InGa3P3Sb (P3m1) | HSE06 | calculated smallest direct gap 0.328 eV
InNaO$_4$Pb (I$\bar{4}$) | SCAN0 | calculated smallest direct gap 3.381 eV
AlN$_3$Y$_2$ (Immm), +2.4% biaxial strain parallel to (010) | HISS | calculated smallest direct gap 2.921 eV
Cu₂GaBTe₄ (I4̄, #82), uniaxial strain ε = +1% along [100] | B3PW91 | calculated smallest direct gap 2.079 eV
scheelite-type O$_4$ScV, -1.5% biaxial strain parallel to (001) | HSE06 | calculated smallest direct gap 4.030 eV; vs experimental value: unstrained O4ScV (I41/amd): optical gap 3.49 eV (77 K, lowest band of the luminescence excitation spectrum)
AlBeInSe$_4$ (I$\bar{4}$) | DD-r2SCANH | calculated smallest direct gap 2.981 eV
In$_2$S$_3$ (R$\bar{3}$) | r2SCAN+rVV10 | calculated smallest direct gap 1.245 eV; vs experimental value: In2S3 (β, I41/amd): smallest direct gap 2.03 eV (300 K, optical)
Sc2InGaO6 (P-3m1), at 1.5 GPa | HSE06 | calculated smallest direct gap 3.852 eV
Al$_3$As$_4$In$_3$P$_2$ (P3m1) | HSE06 | calculated smallest direct gap 1.326 eV | hole mass (harmonic mean over directions) 0.220 m_e | shear modulus (Hill average) 37.37 GPa | Young's modulus (Hill average) 95.12 GPa | elastic constant C11 125.0 GPa | elastic constant C12 43.96 GPa
KRbLaYTe4 (P2/m), -1.6% biaxial strain in the (001) plane | DD-RSH-CAM | calculated smallest direct gap 2.363 eV
Fr2Cs3RbH6 (Cm) | HISS | calculated smallest direct gap 3.460 eV
AgMgRbTe$_2$ (I$\bar{4}$m2) | LDA | calculated smallest direct gap 1.526 eV